MnGaGe [P4/nmm] / rSCAN / total magnetic moment per atom 0.8 Bohr magnetons per atom; vs observed: saturation moment per atom 0.553 μB (Cu2Sb type)
AlVCr [I4mm, No. 107] / MACE-MPA-0 (machine-learned potential) (remark: without LO-TO splitting) / ω_max(Γ) 328 cm^-1
InCu₂BaSe₃S [Cm, No. 8] / PET-MAD-S 1.6 (machine-learned potential) / volume per atom 25 Å³ per atom
In₂Te₂ClBr [Cm, No. 8] / HSE06+D3 / calculated energy gap 2.2 eV
TaMnPd6 [P4/mmm] / DFT (PBEsol) / cell parameter a 3.888 Å / c lattice constant 7.765 Å / crystal density 12.37 g/cm³ / average nearest-neighbor distance 2.734 Å / minimum first-shell distance around Mn 2.749 Å / longest Mn bond length in the first coordination shell 2.766 Å
Ru₂SrBaO₆ [Imm2, No. 44], +1.5% uniaxial strain along [001] / PBEsol+DMFT / calculated energy gap 0.0 eV
Rh7Ag [Fm-3m], -1.2% biaxial strain in the (001) plane / r2SCAN meta-GGA / DOS within ~0.2 eV of E_F 1.434 states/eV per atom / strain energy E_s 4.533 meV atom⁻¹ / average in-plane stress (tensile positive) -4.390 GPa
GeSiO₄ [Fdd2, No. 43], +3% uniaxial strain along [001] / r2SCAN meta-GGA / m_e* 0.49 mₑ
Na2NiCrF7 [Imma], -1.5% biaxial strain in the (001) plane / r2SCAN meta-GGA / volume per atom 12 Å³ per atom; vs observed: unstrained Na2NiCrF7 (Imma): volume 12.37 Å³/atom (diffraction)
CaBa₃Te₂Se₂ [Imm2, No. 44] / AM05 / m_e* 0.35 mₑ
NaHTe [P4/nmm] / rev-vdW-DF2 / extinction coefficient k at 193 nm 1.788
InAu₂Zr₃ [P4/mmm, No. 123] / DFT (PBEsol) / volume per atom 20 Å³ per atom
IrTa₉ [C2/m, No. 12], +1% uniaxial strain along [010] / r2SCAN meta-GGA / DOS within ~0.2 eV of E_F 0.850 states/eV per atom / strain energy E_s 1.047 meV atom⁻¹ / longitudinal stress in uniaxial tension (+) or compression (−) 1.887 GPa
Lu₆P₃As₂Bi [C2/m, No. 12] / r2SCAN meta-GGA / DOS within ~0.4 eV of E_F 0.111 states/eV per atom
In2GaBNP3 [P1] / HSE06 hybrid DFT / volume per atom 17 Å³ per atom
Cu₄Pd₃ [Immm, No. 71] / DFT (PBEsol) / calculated energy gap 0.0 eV
C₄H₈N₁₀O₈ [P-1, No. 2], at 1 GPa / r2SCAN+D4 (remark: doubtful) / hole effective mass (harmonic mean over directions) 5.169 mₑ
Li₆AsBi [P-6m2, No. 187] / DFT (PBEsol) (remark: doubtful: the gap is so narrow that the bands may be inverted) / hole effective mass (harmonic mean over directions) 0.281 mₑ
ZnCa₃O [Pm-3m, No. 221], +2% biaxial strain in the (110) plane, other dimensions held / r2SCAN meta-GGA / average nearest-neighbor distance 2.625 Å / minimum first-shell distance around O 2.426 Å / longest O bond length in the first coordination shell 2.450 Å
HfZrSn2As2 [Ima2] / r2SCAN meta-GGA / crystal density 8.425 g/cm³ / average nearest-neighbor distance 2.786 Å / cell parameter a 7.821 Å / b 7.825 Å / c lattice constant 16.93 Å
GeSiC [Ima2, No. 46], at 1.5 GPa / HSE06 hybrid DFT / DOS within ~0.2 eV of E_F 0.296 states/eV per atom
FeSc₂Mg [P4/mmm, No. 123], +2% biaxial strain in the (001) plane / TM / volume per atom 19 Å³ per atom
BiPbSbB₂O₇ [R3, No. 146] / HSE06 hybrid DFT / calculated energy gap 2.9 eV
brookite titanium dioxide [Pbca, No. 61], +3.38% shear strain between [001] and [010] / DFT (PBEsol) / calculated smallest valence-to-conduction band gap at the same k-point 2.389 eV; vs observed: unstrained TiO2 (brookite, Pbca): band gap 3.2 eV (direct)